Computed values

rock-salt LaTe (+1.5% biaxial strain in the (110) plane) was studied in r²SCAN+rVV10, where its computed E$_{gap}$ equals 0.00 eV. Experiment gives unstrained LaTe (NaCl type, Fm-3m) a band gap of 0 eV (a metal, no gap).
SnHgS$_{2}$ (R3m, no. 160) was studied in rev-vdW-DF2, where its volume equals 28.0 Å^3/atom.
Within DFT (LDA), AlCuIr (F$\bar{4}$3m, no. 216) is found to have a ΔH$_{f}$ of 0.05 eV/atom.
graphite (C) (P6$_{3}$/mmc, no. 194) (-1% biaxial strain in the (0001) plane) was studied in DFT (LDA) (remark: without LO-TO splitting), where its top zone-centre optical mode equals 1672 1/cm. Experimentally, unstrained C (hexagonal graphite, P63/mmc) has a highest zone-centre phonon of 1588 cm⁻¹ (298 K, E1u mode, infrared-active, infrared reflectance).
Within DFT-PBE, SiC (Pmm2, no. 25) is found to have a mass per unit volume of 3.099 g/cm³, an average nearest-neighbour interatomic distance of 1.842 Å, a unit-cell parameter a of 2.993 Å, a b-axis length of 3.109 Å, a length of lattice vector c of 9.233 Å and an average nearest-neighbor distance at the 4-coordinate C site of 1.850 Å. Experiment gives SiC (2H wurtzite, P63mc) a density of 3.2 g/cm³ (single crystal, X-ray density, X-ray diffraction).
Li2O3 (Pn-3m) (on the lattice of Ag2O3) was studied in r²SCAN+D3(BJ) (remark: doubtful), where its D(E) averaged from about 0.2 eV below to about 0.2 eV above E$_{F}$ equals 0.619 states/eV per atom.
In$_{2}$CuLiTe$_{4}$ (I$\bar{4}$, no. 82) (+1% biaxial strain in the (001) plane) was studied in DFT-PBEsol, where its strain perpendicular to the (001) plane equals -1.173 %.
Within hybrid DFT (HSE06), InAl2Bi3 (I-4m2) is found to have a computed E$_{gap}$ of 0.00 eV.
Within rev-vdW-DF2, 2H-WTe$_{2}$ (-4.5% biaxial strain in the (0001) plane) is found to have a volume of 24.0 Å^3/atom.
Within DFT-PBE, Cs2Zn3N2Se (P6/mmm) is found to have a volume of 31.5 Å^3/atom.
Within PBE+D3, cubic K$_{3}$Sb (at 4 GPa) is found to have a lowest optical-branch frequency at the BZ center (negative for an imaginary mode) of 91.80 1/cm.
GaB$_{2}$PAs$_{2}$ (P3m1, no. 156) was studied in DFT (LDA), where its ΔH$_{f}$ equals -0.04 eV/atom.
Within rev-vdW-DF2, Mn$_{2}$AsCl (P4mm, no. 99) (+2.4% biaxial strain in the (001) plane) is found to have a strain perpendicular to the (001) plane of -2.998 %.
Within WC, CuPt-ordered Ga2PAs (R3m) (remark: doubtful: it includes the strain energy of another functional's geometry) is found to have an E − E(P$\bar{4}$m2 ordering) of 1.477 meV/atom.
CoAg (P-6m2) was studied in DFT-PBEsol, where its ΔH$_{f}$ equals 0.47 eV/atom.
Cr$_{2}$CuO$_{4}$ (Imma, no. 74) was studied in PET-OMat-S (machine-learned potential) (remark: doubtful), where its volume equals 10.8 Å^3/atom. As measured, Cr2CuO4 (I41/amd) has a volume of 10.13 Å³/atom (295 K, diffraction).
Within DFT (r2SCAN), RuZrSr$_{2}$O$_{6}$ (I4/m, no. 87) is found to have a unit-cell parameter a of 5.667 Å, a length of lattice vector c of 8.123 Å, a mass per unit volume of 5.901 g/cm³, an average nearest-neighbour interatomic distance of 2.125 Å, a shortest O–neighbor distance in the first coordination shell of 1.983 Å and a maximum first-shell bond length around oxygen of 2.074 Å.
Within PBE+D4, BiSbSe$_{3}$ (R3m, no. 160) (remark: without LO-TO splitting) is found to have a top zone-centre optical mode of 196 1/cm.
rhombohedral MoSe$_{2}$ was studied in GFN1-xTB (tight binding) (remark: doubtful: it relaxed to a cell whose proportions differ from the given one's by over 8%), where its volume equals 20.2 Å^3/atom.
Within MACE-MPA-0 (machine-learned potential), NbZrHf$_{2}$O$_{8}$ (C222, no. 21) is found to have a bulk modulus K of 148 GPa.
Within DFT-PBEsol, Sn$_{2}$CdMgO$_{6}$ (Pmn2$_{1}$, no. 31) (remark: doubtful) is found to have a hole conductivity effective mass (directional harmonic mean) of 2.248 m_e.
Within DFT-PBEsol, FeMn (P4/mmm, no. 123) (remark: doubtful) is found to have a ρ$_{0λ}$ within the basal plane of 4.185 10⁻¹⁶ Ω m² and a ρλ product along [001] of 4.524 10⁻¹⁶ Ω m².
Ti$_{2}$ZrPb$_{3}$O$_{9}$ (Pmm2, no. 25) (+1% biaxial strain in the (010) plane) was studied in vdW-DF-C09 (remark: doubtful), where its effective mass of electrons equals 0.88 m_e.
Within DFT-PBEsol, FeMn$_{3}$La$_{4}$Si$_{4}$ (Pmm2, no. 25) is found to have a magnetic moment of 0.44 Bohr magnetons per atom.